Q: What does DFT (LDA) give for Cd₂Hg₂Se₃Te (Pm)?
A: The arithmetic mean of the Voigt and Reuss shear moduli is 14.16 GPa, the Hill-averaged Young's modulus is 38.99 GPa, the isotropic Poisson ratio (VRH) is 0.377, the longitudinal wave speed c_L in a polycrystal is 3.193 km/s, the transverse acoustic velocity v_T in polycrystalline form is 1.420 km/s and the Debye temperature from elastic wave velocities is 154.8 K.

Q: What does DFT (r2SCAN) give for ScAgS2 (R-3m)?
A: The formation enthalpy is -1.4 eV atom⁻¹.

Q: What does DD-r2SCANH give for KRb₃Pt₂H₄ (P-4m2)?
A: The theoretical lowest direct band-gap energy E_dir is 4.023 eV.

Q: What does DFT (LDA) give for GaNbO₄ (I-4)?
A: The effective mass of electrons is 0.81 m0.

Task: estimate the DFT-PBEsol result for AuAgCl₆ (R-3).
Answer: formation enthalpy -0.3 eV atom⁻¹

Q: What does HISS+SOC give for MgSc₃Cu₂ (P4/mmm) (on the lattice of MgSc3Ru2)?
A: The density of electronic states g(E) within roughly 0.2 eV on either side of the Fermi level is 0.454 states/eV per atom.

Task: estimate the DFT-PBEsol result for Sr2NiCuAs2 (P-6m2).
Answer: density of electronic states g(E) within roughly 0.2 eV on either side of the Fermi level 0.472 states/eV per atom, arithmetic mean of the Voigt and Reuss shear moduli 41.32 GPa, Hill-averaged Young's modulus 103.7 GPa, C11 150.0 GPa, C12 59.84 GPa and C13 34.71 GPa

Q: What does DFT-PBEsol give for Bi2O2Se (I4/mmm) (+2% biaxial strain in the (100) plane)?
A: The average volume per atom is 19 A^3/atom.
In the lab, unstrained Bi2O2Se (I4/mmm) shows a volume of 18.49 Å³/atom (diffraction).